AlO(OH) (Pmn21): theory against experiment

Bulk modulus: calculated: DFT (PBE) 151 GPa; MACE-MPA-0+D3(BJ) (machine-learned potential) 148.3 GPa; vdW-DF2, Reuss's bound, as under hydrostatic pressure 98.1 GPa; BEEF-vdW, Reuss's bound, as under hydrostatic pressure 125 GPa; HSE06+D3 184 GPa; revTPSS 166 GPa; optB88-vdW 164 GPa; PBE0 169 GPa; DFT (r2SCAN) 172 GPa; LAK 156 GPa; r2SCAN+D4+SOC 178.7 GPa; B3LYP, Reuss's bound, as under hydrostatic pressure 130 GPa; r2SCAN0 181 GPa; DFT (LDA) 198 GPa | expt.: 152 GPa (powder, static compression); 162.9 GPa (single crystal, Brillouin scattering)
Lattice thermal conductivity at 300 K: calculated: DFT (r2SCAN) 29 W/(m K); Boltzmann equation in the hybrid HSE06, by the Boltzmann equation in HSE06 27.5 W/(m K); Boltzmann equation in r2SCAN 29.25 W/(m K) | expt.: 10.9 W/(m K) (thermal conductivity, polycrystal, 295 K, time-domain thermoreflectance)
Volume: calculated: DFT (PBEsol) 6.995 Å³/atom; RPBE 7.54 Å³/atom; revPBE 7.47 Å³/atom; SCAN 6.965 Å³/atom; BEEF-vdW 7.41 Å³/atom; r2SCAN+U 7.05 Å³/atom; DFT (r2SCAN) 7.05 Å³/atom; DFT (LDA) 6.78 Å³/atom; MACE-MPA-0 (machine-learned potential) 7.294 Å³/atom; revTPSS 7.19 Å³/atom; PBE0 7.05 Å³/atom; DFT (PBE) 7.255 Å³/atom; optB86b-vdW 7.15 Å³/atom; hybrid DFT (HSE06) 7.05 Å³/atom | expt.: 7.05 Å³/atom (diffraction)
Density: calculated: optB86b-vdW 3.48 g/cm³; HSE06+D3 3.62 g/cm³; PBE+D3 3.5 g/cm³; DFT (PBEsol) 3.562 g/cm³; DFT (r2SCAN) 3.53 g/cm³; PBE+D3(BJ) 3.517 g/cm³; r2SCAN+U 3.53 g/cm³; r2SCAN+rVV10 3.56 g/cm³; hybrid DFT (HSE06) 3.53 g/cm³; r2SCAN0 3.59 g/cm³; r2SCAN+D4 3.56 g/cm³; PBE0 3.53 g/cm³; DFT (PBE) 3.42 g/cm³ | expt.: 3.533 g/cm³ (δ)